When HfZrCN (space group R3m) is calculated with r²SCAN+rVV10, the mass density is 10.03 g/cm³, the energy above the convex hull of competing phases is 8 meV/atom, the atomization energy per atom is 7.90 eV atom⁻¹ and the N(E_F) is 0.23 per eV per atom. We ran r²SCAN+rVV10 on a neutral selenium monovacancy in In6Se3S2 (space group R-3m) (selenium-rich environment) and found that its E_f is 1.63 eV. We ran a fit to the RPA's screening (on r²SCAN's bands) on K3Ag3As2 (space group R-3m) and found that its range-separation parameter of the model dielectric function is 1.16 Å⁻¹. We ran r²SCAN+rVV10 on CaSn2O3 (space group Pnma) and found that its mass density is 5.03 g/cm³, its energy above the convex hull of competing phases is 114 meV/atom and its atomization energy per atom is 4.98 eV atom⁻¹. When CuInGeSe4 (space group I-4) is calculated with r2SCAN, the formation energy from the elements is -0.46 eV atom⁻¹. We ran DD-RSH-CAM with spin-orbit coupling on SrPbO2 (space group C2/c) and found that its calculated VBM–CBM gap is 2.69 eV. We ran r²SCAN+rVV10 on PtCd2In (space group P42/mnm) and found that its formation energy from the elements is -0.31 eV atom⁻¹. When the (1 0 0) facet of Cu13Ge2 (space group C2/m) is calculated with r2SCAN, the E_vac − E_F is 4.57 eV. Experiment gives CaY2S4 (Pnma) a density of 3.48 g/cm³ (Yb3S4 type, low-temperature modification, X-ray). When CaY2S4 (space group Pnma) is calculated with HSE06, the calculated min. direct gap is 2.46 eV, the calculated SOC-corrected band gap is 2.46 eV, the mass density is 3.47 g/cm³ and the energy above the convex hull of competing phases is 4 meV/atom. When Sc31MoAg32 (space group Im-3m) is calculated with r2SCAN, the formation energy from the elements is -0.23 eV atom⁻¹. When ZrO2 (P21/c) is measured, the band gap is 5.3 eV. We ran DD-RSH-CAM with spin-orbit coupling on orthorhombic-I ZrO2 (space group Pbca) and found that its calculated VBM–CBM gap is 6.29 eV. We ran r2SCAN on vanadium dissolved at low concentration in Hf4TaN4 (space group I4/m) and found that its solution energy of V is 0.20 eV, its E_sol(V) at the solubility limit is 0.47 eV and its ΔV per V atom is -2.6 Å3. When the (131) surface of Zr4Ta2C5 (space group C2/m) is calculated with the study of adsorption in BEEF-vdW (on RPBE's structures), the Bayesian error estimate for the CO adsorption energy (BEEF-vdW) is 0.36 eV. When BaNi2Cd (space group Pmma) is calculated with r2SCAN, the mean atomic volume is 21.7 Å^3/atom. When VSe5 (space group P-1) is calculated with r²SCAN+rVV10, the mass density is 4.97 g/cm³, the energy above the convex hull of competing phases is 41 meV/atom and the atomization energy per atom is 3.47 eV atom⁻¹. We ran r2SCAN on U2Co3Al9 (space group Cmcm) and found that its net magnetic moment μ is 0.00 Bohr magnetons per atom. When FeCo4Ni7 (space group P4/mmm) is calculated with r2SCAN, the formation energy from the elements is -0.04 eV atom⁻¹. We ran r²SCAN+rVV10 on Tl2BaSe2 (space group R-3m) and found that its net magnetic moment μ is 0.00 Bohr magnetons per atom. We ran r2SCAN on Sr2CuAl7 (space group I4/mmm) and found that its mass density is 3.37 g/cm³, its energy above the convex hull of competing phases is 1 meV/atom, its atomization energy per atom is 3.56 eV atom⁻¹ and its N(E_F) is 0.25 per eV per atom. We ran r2SCAN on the (1 1 1) facet of Sc2Ti2O7 (space group C2/m) (remark: about 0.9 eV more on a face of like energy) and found that its EA (semi-local DFT) is 2.89 eV and its VBM depth below vacuum (semi-local functional) is 7.08 eV. When La2C2Se (space group C2/c) is calculated with HSE06, the calculated VBM–CBM gap is 0.00 eV. We ran r2SCAN on the (1 1 1) facet of Zr4Pt2N (space group Fd-3m) and found that its non-dissociative H2O adsorption energy with the r2SCAN functional is -1.18 eV. We ran r2SCAN on RhCu2 (space group P-3m1) and found that its bulk elastic modulus is 197 GPa. When the (1 0 0) facet of MnSnI4 (space group C2/m) is calculated with r²SCAN+rVV10, the E_vac − E_VBM is 5.63 eV. We ran r2SCAN on Lu2Cu2In (space group P4/mbm) and found that its formation energy from the elements is -0.42 eV atom⁻¹. When NiRuS4 (space group P21/c) is calculated with HSE06, the calculated min. direct gap is 1.82 eV. When LiCeO2 (space group P21/c) is calculated with r2SCAN, the formation energy from the elements is -3.02 eV atom⁻¹. We ran r²SCAN+rVV10 on TlBi2Se4 (space group R-3m) and found that its shear modulus is 10 GPa and its Young's modulus of elasticity is 29 GPa. We ran HSE06 on Y2Se3 (space group Fddd) and found that its N_v*K* for holes (HSE06) is 1.7, its smallest eigenvalue of the HSE06 hole effective mass tensor is 0.67 m₀, its largest principal hole effective mass (HSE06) is 0.75 m₀, its HSE06 minimum direct VB1–VB2 splitting near the VBM is 0.00 eV, its assured hole Fermi surface complexity factor (HSE06) is 1.7 and its assured DOS mass m_d* for holes from HSE06 is 1.01 m₀. We ran r2SCAN on C49 HfSi2 (space group Cmcm) (no spin) and found that its formation energy from the elements is -0.56 eV atom⁻¹. Experiment gives Hg4SiSe6 (Cc) a volume of 25.87 Å³/atom (diffraction). When Hg4SiSe6 (space group Cc) is calculated with r²SCAN+rVV10, the mean atomic volume is 26.4 Å^3/atom. We ran r²SCAN+rVV10 on ZrTi3N4 (space group Pm-3m) (remark: metallic, and in good metals electrons carry most of the heat) and found that its κ_e at 300 K (Wiedemann–Franz, r2SCAN) is 33.00 W/m·K, its mean sound velocity (Debye average) is 6.19 km s⁻¹, its maximum speed of sound in any direction is 10.08 km s⁻¹, its minimum sound velocity over all directions is 5.18 km s⁻¹, its acoustic impedance Z (polycrystal) is 56.3 MRayl and its Cahill's glass limit of the phonon thermal conductivity at 300 K is 1.62 W/m·K.